Computed values

At the r2SCAN+rVV10 level, Y₇As₃Se₆ in C2/m shows a ΔEf of -2.0 eV/atom.
According to r2SCAN+rVV10, InHg₂Ca in Fm3̄m has a ΔEf of -0.5 eV/atom.
According to r2SCAN meta-GGA, Sc₈MgSiS₁₀ in P1̄ has a ΔEf of -2.0 eV/atom.
According to r2SCAN meta-GGA, Ta7V12WS38 in P3 has a ΔEf of -1.1 eV/atom.
At the r2SCAN meta-GGA level, CuSb in Pmma shows a ΔEf of 0.1 eV/atom.
According to r2SCAN meta-GGA, Fe3Ge in Fm-3m has a ΔEf of 0.0 eV/atom.
At the r2SCAN meta-GGA level, Sc3CO2 in Fddd shows a ΔEf of -2.6 eV/atom.
According to r2SCAN+rVV10, InCs₂AsTe in Pmna has a ΔEf of -0.8 eV/atom.
According to r2SCAN+rVV10, Li2TiCl6 in R-3 has a ΔEf of -2.0 eV/atom.
At the r2SCAN meta-GGA level, Al₁₃Pd₇ in Pm shows a ΔEf of -0.7 eV/atom.
At the r2SCAN+rVV10 level, alpha-LiAlO2 in R-3m shows a ΔEf of -3.0 eV/atom. Experiment gives LiAlO2 (P41212) a formation enthalpy of -1190 kJ/mol (298 K, Kubaschewski's thermochemical tables).
According to r2SCAN meta-GGA, VTa₂B₄ in Immm has a ΔEf of -0.8 eV/atom.